{"formula": "GaSn2Br5", "sg": "Pbcn", "xc": "r²SCAN+rVV10", "atomic volume [A^3/atom]": 29.8}
{"formula": "InCa2N", "sg": "Cmcm, #63", "xc": "DFT (PBEsol)", "atomic volume [A^3/atom]": 21.4, "experimental value": "volume 22.16 Å³/atom (diffraction)"}
{"formula": "Ni2Ca7Si", "sg": "R-3m, #166", "xc": "r2SCAN meta-GGA", "atomic volume [A^3/atom]": 33.0}
{"formula": "Cs2LiAlCl6", "sg": "Fm-3m", "xc": "r²SCAN+rVV10", "atomic volume [A^3/atom]": 24.9}
{"formula": "ReK3H6", "sg": "Fm-3m, #225", "xc": "r2SCAN meta-GGA", "atomic volume [A^3/atom]": 15.6}
{"formula": "LaKTe2", "sg": "R-3m, #166", "xc": "r2SCAN meta-GGA", "atomic volume [A^3/atom]": 39.3, "experimental value": "volume 38.36 Å³/atom (diffraction)"}
{"formula": "cubic Na3PSe4", "xc": "r2SCAN meta-GGA", "atomic volume [A^3/atom]": 24.4}
{"formula": "ScCd2SbO6", "sg": "R-3, #148", "xc": "HSE06 hybrid DFT", "atomic volume [A^3/atom]": 12.1}
{"formula": "Ni2PdO6", "sg": "P-31m", "xc": "r²SCAN+rVV10", "atomic volume [A^3/atom]": 10.2}
{"formula": "Sc2AsI2", "sg": "P-3m1, #164", "xc": "DFT-LDA", "atomic volume [A^3/atom]": 25.8}
{"formula": "TiAl3-type InPd3", "xc": "r2SCAN meta-GGA", "atomic volume [A^3/atom]": 16.0}
{"formula": "L12 GaPt3", "sg": "Pm-3m, #221", "xc": "r2SCAN meta-GGA", "atomic volume [A^3/atom]": 15.0, "experimental value": "GaPt3 (P4/mbm): volume 14.76 Å³/atom (diffraction)"}
{"formula": "Os2LaSrN4", "sg": "P4/mmm, #123", "xc": "r2SCAN meta-GGA", "atomic volume [A^3/atom]": 14.5}
{"formula": "SnKF3", "sg": "R3c, #161", "xc": "r²SCAN+rVV10", "atomic volume [A^3/atom]": 18.8, "experimental value": "SnKF3 (P-1): volume 19.00 Å³/atom (293 K, diffraction)"}
{"formula": "TbH4", "sg": "I4/mmm, #139", "xc": "r2SCAN meta-GGA", "atomic volume [A^3/atom]": 7.7}
{"formula": "TlRhZrMg", "sg": "F-43m, #216", "xc": "r²SCAN+rVV10", "atomic volume [A^3/atom]": 18.8}
{"formula": "NaSr2IO6", "sg": "P21/c", "xc": "r2SCAN meta-GGA", "atomic volume [A^3/atom]": 13.6}
{"formula": "NiHgF6", "sg": "R-3m, #166", "xc": "r²SCAN+U", "atomic volume [A^3/atom]": 11.5}
{"formula": "HgLuSeI", "sg": "Cmcm, #63", "xc": "r²SCAN+D4", "atomic volume [A^3/atom]": 34.7}
{"formula": "AsCl5", "sg": "Pmmn, #59", "xc": "r²SCANh", "atomic volume [A^3/atom]": 30.1}
{"formula": "CeBa2Li2O5", "sg": "C2/m, #12", "xc": "r2SCAN meta-GGA", "atomic volume [A^3/atom]": 15.1}
{"formula": "Sn3Li", "sg": "I4/mmm, #139", "xc": "r2SCAN meta-GGA", "atomic volume [A^3/atom]": 24.6}
{"formula": "Ti2AlAgS6", "sg": "P-31m, #162", "xc": "r2SCAN meta-GGA", "atomic volume [A^3/atom]": 20.0}
{"formula": "double perovskite ReSr2LiO6", "sg": "Fm-3m, #225", "xc": "r2SCAN meta-GGA", "atomic volume [A^3/atom]": 12.1}